First-principles data

Pb₂ZnTeF₄ (space group Pmn2₁, no. 31) by r²SCAN -> heat of formation -2.03 eV atom⁻¹
LiMg₇B₁₆ (space group P6/mmm, no. 191), dilute Li impurity by r²SCAN -> dopant heat of solution ΔH_sol 0.17 eV, dissolution energy per dopant atom at saturation 0.67 eV, volume change per dopant atom -1.9 Å3, binding energy E_bind between a dopant atom and a vacancy 0.05 eV
BaSrGeSi3 (space group Pnma) by r²SCAN -> B0 37 GPa
SrCa₂AlO₄F (space group I4/mcm, no. 140) by r²SCAN -> ρ_calc 4.07 g/cm3, energy relative to the most stable decomposition products 4 meV/atom, E_coh 5.85 eV atom⁻¹
K₂TaNbTe₄(11-20) surface (space group P-6m2, no. 187) by r²SCAN+rVV10 -> ionisation energy 3.57 eV
Cs₃Sc₂H₉ (space group R-3c, no. 167) by r²SCAN -> V/N 19.4 Å^3/atom
Mo₂Si₂Te₇ (space group C2, no. 5) by r²SCAN+rVV10 -> ρ_calc 5.69 g/cm3, energy relative to the most stable decomposition products 32 meV/atom, E_coh 3.75 eV atom⁻¹
BaCa7W8O32 (space group P-4) by r²SCAN, quasi-harmonic to first order -> r²SCAN orientation-averaged coefficient of linear thermal expansion at room temperature 13.0 10⁻⁶/K, linear thermal expansivity α averaged from 300 K to 1000 K using the r2SCAN meta-GGA 14.2 10⁻⁶/K, r2SCAN-calculated mean Grüneisen constant at room temperature 1.28, αV BT (300 K, r²SCAN) 2.97 MPa/K
NiTi₂O₆ (space group P4₂/mnm, no. 136) by r²SCAN+U -> net magnetic moment μ 0.00 μB per atom
Na4TiTeSe3 (space group P21), (101) surface by r²SCAN+rVV10 -> surface energy per unit area 0.32 J m-2
gadolinium molybdate (space group C2/c, no. 15) by HSE06 -> V/N 14.1 Å^3/atom [measured: volume 13.74 Å³/atom (300 K, diffraction)]
Mo₃ReSi₈ (space group C2/m, no. 12) by r²SCAN -> net magnetic moment μ 0.00 μB per atom
Lu₃V₇SbSiO₂₄ (space group P1, no. 1) by HSE06 -> V/N 11.4 Å^3/atom
monoclinic barium orthotitanate, Hᵢ by derived from HSE06, and from the study of a defect (r²SCAN, against HSE06's band edges) -> H⁺ formation energy at the hydrogen donor level 1.65 eV
perovskite ThTaN₃ by r²SCAN -> heat of formation -1.49 eV atom⁻¹
Eu₄ZrN₄ (space group C2/m, no. 12) by r²SCAN -> shear elastic modulus 59 GPa, E-modulus 142 GPa